formula & space group & case & experiment & method & result \\
\hline
SnSiGe2 & #160 & Sn-site In (InSn), 1/7 substitution & - & DFT-PBEsol & lattice constant a 4.098 Å; lattice constant c 20.43 Å; mean distance from the doped site to its 4 nearest neighbours 2.573 Å; change in volume per atom -0.327 % \\
CdZnO2 & #156 & - & - & DFT-PBE & lattice constant a 3.430 Å; lattice constant c 5.678 Å; density 6.021 g/cm³; mean distance to the nearest neighbour 2.044 Å; shortest distance between two atoms 1.967 Å \\
GeBiSbSe4 & R3m & Ti substituting for Bi, 1 in 4 & - & rev-vdW-DF2 & lattice constant a 4.028 Å; lattice constant c 38.84 Å; mean distance from the doped site to its 6 nearest neighbours 2.655 Å; change in volume per atom -2.190 % \\
TiSnS4 & #74 & - & - & DFT-PBE & lattice constant a 6.980 Å; lattice constant b 7.435 Å; lattice constant c 10.38 Å; density 3.633 g/cm³; mean distance to the nearest neighbour 2.482 Å; shortest distance between two atoms 2.442 Å \\
KNi2Se2 & I4/mmm & - & a = 3.904, c = 13.443 Å (diffraction) & DFT-r2SCAN & lattice constant a 3.917 Å; lattice constant c 12.99 Å; density 5.240 g/cm³; mean distance to the nearest neighbour 2.562 Å; shortest distance between two atoms 2.358 Å \\
TiNb2N3 & #11 & Ti-site vanadium, 1/4 substitution & - & DFT-r2SCAN & lattice constant a 2.951 Å; lattice constant b 5.429 Å; lattice constant c 7.789 Å; mean distance from the doped site to its 6 nearest neighbours 2.150 Å; change in volume per atom -0.712 % \\
MgZnO2 & #156 & - & - & DFT-PBE & lattice constant a 3.300 Å; lattice constant c 5.209 Å \\
Pb2SSe & #166 & S-site P (PS), x_P = 14.3% & - & DFT-r2SCAN & lattice constant a 4.292 Å; lattice constant c 20.94 Å; mean distance from the doped site to its 6 nearest neighbours 2.922 Å; change in volume per atom -0.732 % \\
HfZr2S6 & #164 & - & - & DFT-PBEsol & lattice constant a 4.689 Å; lattice constant c 8.675 Å \\
rutile-type RuO2 & - & Ru-site Bi (BiRu), x_Bi = 25% & - & DFT-r2SCAN & lattice constant a 4.630 Å; lattice constant c 3.216 Å; change in volume per atom 10.21 % \\
PtSn4 & #68 & - & a = 6.419 Å (298 K, Bond X-ray diffractometry, on the paper's own axes) & DFT-PBEsol & lattice constant a 6.423 Å; lattice constant b 11.41 Å; lattice constant c 6.382 Å; density 9.513 g/cm³; mean distance to the nearest neighbour 2.788 Å; shortest distance between two atoms 2.788 Å \\
LiNbO3-type LiTaO3 & - & Ta-site Hf (HfTa), 1/8 substitution & - & DFT-PBE & lattice constant a 5.206 Å; lattice constant c 14.00 Å; mean distance from the doped site to its 6 nearest neighbours 2.076 Å; change in volume per atom 1.050 % \\
PbSnTe2 & #65 & (110) biaxial strain ε = -1% (a {100} plane of the underlying cubic structure) & - & DFT-PBEsol & lattice constant a 6.307 Å; lattice constant b 6.374 Å; lattice constant c 6.310 Å \\
Hg & #191 & - & - & DFT-PBE & lattice constant a 5.608 Å; lattice constant c 3.303 Å \\
WTi3O8 & #21 & - & - & DFT-PBEsol & lattice constant a 5.441 Å; lattice constant b 9.463 Å; lattice constant c 5.443 Å; density 5.397 g/cm³; mean distance to the nearest neighbour 1.939 Å; mean distance from Ti to its 6 nearest neighbours 1.978 Å \\
delta-MoN & P63mc & Nb substituting for Mo (site 1 of 2), 1 in 16 & - & DFT-PBEsol & lattice constant a 5.691 Å; lattice constant c 5.631 Å; mean distance from the doped site to its 6 nearest neighbours 2.182 Å; change in volume per atom 0.427 % \\
CrMnP2S6 & #5 & - & - & rev-vdW-DF2 & lattice constant a 5.897 Å; lattice constant b 10.22 Å; lattice constant c 6.560 Å; density 3.178 g/cm³; mean distance to the nearest neighbour 2.151 Å; β of the conventional cell 107.2 ° \\
BaSrHf2O6 & #44 & - & - & DFT-PBEsol & lattice constant a 5.813 Å; lattice constant b 8.185 Å; lattice constant c 5.826 Å; density 8.122 g/cm³; mean distance to the nearest neighbour 2.178 Å; mean distance from Hf to its 6 nearest neighbours 2.072 Å \\
CdZnPF & #187 & P-site Ge (GeP), 1/8 substitution & - & DFT (LDA) & lattice constant a 4.046 Å; lattice constant c 5.048 Å; mean distance from the doped site to its 5 nearest neighbours 2.462 Å; change in volume per atom 1.064 % \\
Li2TaNbO6 & #148 & Nb-site Ti (TiNb), 1/4 substitution & - & DFT-PBEsol & lattice constant a 5.147 Å; lattice constant c 13.72 Å; mean distance from the doped site to its 6 nearest neighbours 1.961 Å; change in volume per atom -0.782 % \\
Cu2BiSbS4 & #31 & Sb-site Mg (MgSb), 1/4 substitution & - & DFT-PBEsol & lattice constant a 3.829 Å; lattice constant b 6.141 Å; lattice constant c 13.91 Å; mean distance from the doped site to its 3 nearest neighbours 2.495 Å; change in volume per atom -0.645 % \\
half-Heusler LiAlGe & - & Ge-site P (PGe), 1/16 substitution & - & DFT-r2SCAN & lattice constant a 5.945 Å; mean distance from the doped site to its 8 nearest neighbours 2.577 Å; change in volume per atom -0.791 % \\
ilmenite-type ZnGeO3 & - & Zn-site Mg (MgZn), 1/8 substitution & - & DFT-PBE & lattice constant a 5.040 Å; lattice constant c 14.06 Å; mean distance from the doped site to its 3 nearest neighbours 2.052 Å; change in volume per atom -0.303 % \\
Ga3Al3As5Sb & #156 & - & - & DFT-PBE & lattice constant a 4.113 Å; lattice constant c 20.33 Å \\